| crystal | space group | case | theory | remark | result | experiment |
|---|---|---|---|---|---|---|
| Y3Ag4Si4 | Immm | - | r2SCAN meta-GGA | - | formation enthalpy -0.5 eV atom⁻¹ | - |
| hexagonal AcS₃ | P6₃/m, No. 176 | - | r2SCAN meta-GGA | the magnetic order is undecided | net magnetic moment μ 0.2 μB per atom | - |
| hexagonal NbSeBr₃ | P6₃/m, No. 176 | - | HSE06 hybrid DFT | - | theoretical bandgap energy 1.5 eV | - |
| cubic Lu₄NiGa₁₂ | Im3̄m, No. 229 | - | PBEsol, Reuss's bound at 300 K | - | Reuss-averaged bulk modulus at 300 K (PBEsol) 84 GPa | - |
| hexagonal Sc₆Rh₃₀Ge₁₉ | P6̄, No. 174 | treated as non-magnetic | r2SCAN meta-GGA | - | V/N 15 A^3/atom | - |
| orthorhombic Er₂NiGe₆ | Amm2, No. 38 | - | r2SCAN meta-GGA | 4f moments left out | net magnetic moment μ 0.0 μB per atom | - |
| Mn2O3 | R-3 | - | r²SCAN+U | - | largest atomic magnetic moment 4.06 μ_B; saturation magnetization 0.00 T; energetic preference for ferromagnetism over the lowest-lying alternative ordering -18 meV per magnetic atom | Mn2O3 (Pbca): ordered moment 3.1 μB (for Mn, 2 K, neutron powder diffraction) |
| orthorhombic Sr₃Sc₂O₅I₂ | Cmcm, No. 63 | - | r²SCAN, without spin-orbit coupling, averaged at 300 K | - | average hole effective mass 1.23 m_e | - |
| orthorhombic Fe₄AlB₄ | Immm, No. 71 | - | PBEsol, quasi-harmonic to first order | - | orientationally averaged linear TEC α at T = 300 K (GGA-PBEsol) 6.3 ppm/K; average linear thermal expansion coefficient from 300 to 1000 K calculated with PBEsol 7.9 ppm/K; GGA-PBEsol mean Grüneisen coefficient at 300 K 1.23; isochoric thermal pressure coefficient at 300 K calculated with the PBEsol functional 4.52 MPa/K | - |
| rhombohedral Sr₂SbBr | R3̄m, No. 166 | - | r2SCAN meta-GGA | - | formation enthalpy -1.7 eV atom⁻¹ | - |
| rhombohedral TlLuTe₂ | R3̄m, No. 166 | - | r²SCAN+rVV10 | - | formation enthalpy -1.2 eV atom⁻¹ | - |
| trigonal Al₂WO₆ | P3̄1m, No. 162 | - | r2SCAN meta-GGA | - | net magnetic moment μ 0.0 μB per atom | - |
| rhombohedral indium gallium zinc oxide | R3m, No. 160 | - | r²SCAN, of the electrons alone | - | birefringence Δn 0.011; real part of the refractive index 2.015 | - |
| orthorhombic Tl₅SbO₅ | Cmc2₁, No. 36 | - | r2SCAN meta-GGA | - | theoretical minimum vertical gap between the valence and conduction bands 1.70 eV | - |
| LiAlO2 | I41/amd | - | PBEsol, harmonic | - | PBEsol frequency of the lowest zone-center optical mode (imaginary given as negative) 185 cm⁻¹; ω_max(Γ) (PBEsol, no NAC) 630 cm⁻¹; lowest phonon frequency at cell-doubling q-points (PBEsol, negative if imaginary) 172 cm⁻¹; PBEsol frequency of the most unstable phonon mode (negative, or 0 if no mode is unstable) 0 cm⁻¹; ω_max (PBEsol phonons) 831 cm⁻¹; centroid of the PBEsol phonon density of states 456 cm⁻¹ | - |
| tetragonal CaBe₂N₂ | I4/mcm, No. 140 | - | DD-RSH-CAM | - | theoretical bandgap energy 4.5 eV | - |